First-principles data

DFT (r2SCAN) predicts that Ga1 In3 Sn1 (P2₁/m, no. 11) (wavelength: 633, thickness: 10) has a mean absorption of a small sphere in water from 400 to 700 nm of 5.1 μm² per μm³, a mean absorption of a small sphere in water from 700 to 1350 nm of 1.2 μm² per μm³ and a mean ε2 of the transitions between bands from 800 to 2500 nm of 77.1.
DFT (r2SCAN) predicts that N1 Sn1 Sr3 (Pm-3m, no. 221) has a width of the clear window above the lowest plasmon of 0.00 eV, a width of the hyperbolic range of photon energy of 0.00 eV, a chroma C* of 14, a lightness L* of 50, a redness a* of -6 and a yellowness b* of -13.
r²SCAN+rVV10 predicts that Cs3 Hf2 Lu3 S10 (Cm, no. 8) has an energy of formation of -2.1 eV/atom.
DFT (r2SCAN) gives As₂Te₃ (arsenic telluride) (P2₁/c, no. 14) a volume of 33 Å³/atom. In the lab, As2Te3 (C2/m) shows a volume of 28.35 Å³/atom (300 K, diffraction).
r²SCAN+rVV10 predicts that Ag1 Au1 Cs3 I5 (Cc, no. 9) has an energy of formation of -1.1 eV/atom.
r²SCAN, harmonic predicts that N2 Na1 Ta1 (R-3m, no. 166) has a lowest optical phonon at Γ (negative if imaginary) by r2SCAN of -55 cm⁻¹, a highest phonon at Γ without the LO shift by r2SCAN of 679 cm⁻¹, a lowest phonon among the waves that double the cell (negative if imaginary) by r2SCAN of -55 cm⁻¹, a most imaginary phonon (negative, or 0 if there is none) by r2SCAN of -55 cm⁻¹ and a top of the phonon spectrum by r2SCAN of 719 cm⁻¹.
r²SCAN+rVV10 predicts that As1 Cd1 I2 La1 (R3m, no. 160) has a hole mass in the heaviest direction of 16.22 mₑ, a holes' distance to the next band at their edge of 0.00 eV, an electrons' least distance to the next band, among the states near their edge of 0.64 eV, a holes' least distance to the next band, among the states near their edge of 0.00 eV, a distance from the electrons' edge to the other spin's of 0.00 eV and a distance from the holes' edge to the other spin's of 0.00 eV.
PBEsol, from the optical spectrum predicts that cubic perovskite BaNbO3 (Pm-3m) (wavelength: 633, thickness: 10) has a plasma energy of the free electrons of 4.78 eV.
Boltzmann transport with scattering in proportion to the density of states (r²SCAN's bands fitted to HSE06's, with spin-orbit coupling) gives Bi2IBr (C2/m) (temperature: 600, bands: hse06) a Seebeck coefficient without doping at 600 K, with scattering in proportion to the density of states of -55 μV/K.
optB86b-vdW predicts that Ge2 S2 Sb2 Se3 (P-3m1, no. 164) has an energy of formation of -0.2 eV/atom.
hybrid DFT (HSE06) predicts that Ba2 O6 Po1 Ti1 (R-3, no. 148) has a calculated band gap of 3.4 eV.
DFT (r2SCAN) gives KNO (P21/c) a net moment of 0.0 μB/atom.
the Wannier-Mott model (on r²SCAN's masses and permittivity) predicts that BiBr3 (R-3c) has a radius of the exciton by the Wannier-Mott model of 14.0 Å and a binding energy of the exciton by the Wannier-Mott model of 0.088 eV.
r²SCAN+rVV10 predicts that Au1 Na2 Sb1 (Cmcm, no. 63) has a net moment of 0.0 μB/atom.
r²SCAN+rVV10 predicts that Li₂S (lithium sulfide) (Pnma, no. 62) has a net moment of 0.0 μB/atom.
r²SCAN+rVV10 predicts that Ba2ZnCl6 (Fm-3m) has a density of 4.14 g/cm³, an energy above competing phases of 46 meV/atom and a cohesive energy of 4.01 eV/atom.
DFT (r2SCAN) gives Cs1 Li2 O12 Re3 (R-3c, no. 167) an energy of formation of -2.0 eV/atom.
G0W0 from r²SCAN (with r²SCAN's spin-orbit coupling added) predicts that SbOF (antimony(III) oxyfluoride) (P2₁2₁2₁, no. 19) has a calculated least direct gap by G0W0 with spin-orbit coupling of 5.58 eV and a calculated excess of the least direct gap over the band gap by G0W0 with spin-orbit coupling of 0.02 eV.
an independent-particle absorption spectrum (r²SCAN, shifted to HSE06's gap) gives TiSn2O4 (P42/mbc) (remark: by direct transitions alone, 0.06 eV above the indirect gap) a photon energy at which absorption reaches 1 per μm of 2.01 eV.
hybrid DFT (HSE06) gives Ga1 N2 P1 (Cc, no. 9) an energy of formation of -0.3 eV/atom.
DFT (r2SCAN) gives Ir1 Lu1 Si1 (Pnma, no. 62) a density of 12.87 g/cm³, an energy above competing phases of -86 meV/atom, a cohesive energy of 6.56 eV/atom and a states at Fermi level of 0.28 per eV per atom.
DFT (r2SCAN) gives MnFe7 (R-3m) a spin polarisation of the current of 53 %, a lowest plasma frequency of any direction of 4.89 eV, a highest plasma frequency of any direction of 5.66 eV, a resistivity times mean free path of 10.7 10⁻¹⁶ Ω m², a resistivity times mean free path, along the best axis of 8.7 10⁻¹⁶ Ω m² and a resistivity times mean free path, along the worst axis of 12.1 10⁻¹⁶ Ω m².
DFT (r2SCAN) gives Ni2 P2 Ti1 Zr1 (P2₁/m, no. 11) an energy of formation of -1.1 eV/atom.
DFT-PBEsol gives BaHg2Tl2 (P4/nmm) (wavelength: 532, thickness: 10) a least plasma energy over polarisations of 3.40 eV, a reflectance at 532 nm of 58 %, a plasmonic quality −ε1/ε2 at 532 nm of 0.28, a lightness L* of 80, a redness a* of -1 and a yellowness b* of 0.00.
r²SCAN+D4 gives Bi2 Li3 S4 Se2 Y1 (P-3m1, no. 164) a calculated band gap of 1.8 eV.
DFT (r2SCAN) predicts that B2 F2 O3 Sn1 (P31m, no. 157) has a net moment of 0.0 μB/atom.
r²SCAN+rVV10 predicts that Nb5Se4 (I4/m) has a density of 7.69 g/cm³, an energy above competing phases of 1 meV/atom, a cohesive energy of 5.78 eV/atom and a states at Fermi level of 0.52 per eV per atom.
DFT (r2SCAN) gives Al16 Cu7 (Fm-3m, no. 225) an energy of formation of -0.1 eV/atom.
r²SCAN+D4 gives Br2 Cl2 Th1 (C2/m, no. 12) an energy of formation of -2.3 eV/atom.
r²SCAN+rVV10 gives B2 La6 N7 (C2/m, no. 12) an energy of formation of -1.6 eV/atom.
DFT (r2SCAN) gives LaTiO3F (Pnma) (remark: with a line 83% as strong at 196 cm⁻¹) a strongest Raman line between 120 and 400 cm⁻¹ of 301 cm⁻¹.
the Bethe-Salpeter equation (on r²SCAN's bands) predicts that K1 Lu1 Mg1 S3 (Cmcm, no. 63) has a binding energy of the lowest singlet exciton by the Bethe-Salpeter equation of 0.537 eV, a height of the first bright exciton above the lowest singlet of 0.000 meV, a separation of the lowest singlet from the first that isn't dark of 0.000 meV, a total oscillator strength of the first bright exciton of 1.52 per nm³, a best-polarised oscillator strength of the first bright exciton of 4.6 per nm³ and a height of the lowest singlet exciton above the lowest triplet of 143.7 meV.